Computed values

When Cl3IK4 in Pm-3m is calculated with PBE, the static dielectric constant is 8.2.

When fluorite cadmium fluoride (on the lattice of HgF2) is calculated with PBEsol, the mean distance to the nearest neighbour is 2.401 Å and the mean distance from the Cd site to its 8 nearest neighbours is 2.401 Å.

When CaCuN in P63/mmc is calculated with PET-MAD-S 1.6 (machine-learned potential), the bulk modulus is 112 GPa.

Experiment gives IrNb3 (Pm-3n) a density of 11.52 g/cm³ and a = 5.139 Å (A15). We ran PBEsol on A15 IrNb3 and found that its density is 11.71 g/cm³, its mean distance to the nearest neighbour is 2.631 Å, its lattice constant a is 5.111 Å and its mean distance from the Ir site to its 12 nearest neighbours is 2.857 Å.

We ran PBE on NiAs-type PtSn in P63/mmc (-1.2% biaxial strain in the (0001) plane) and found that its density of states within about 0.2 eV of the Fermi level is 0.363 states/eV per atom, its mean Fermi velocity is 9.579 10⁵ m/s, its energy relative to the unstrained cell is 4.387 meV/atom and its mean in-plane stress, positive in tension is -2.855 GPa.

When AlCuIrTi in F-43m is calculated with PET-OMAD-S (machine-learned potential) (remark: without LO-TO splitting), the highest zone-center phonon is 303 cm-1.

We ran PW91 on wurtzite BeO in P63mc (at 3 GPa) and found that its electron effective mass is 0.61 m_e.

Measurements on unstrained ZrAs (P63/mmc) find a volume of 20.16 Å³/atom (diffraction). When TiP-type zirconium monoarsenide in P63/mmc (+2.4% biaxial strain in the (0001) plane) is calculated with PBEsol, the volume is 20.4 Å³/atom.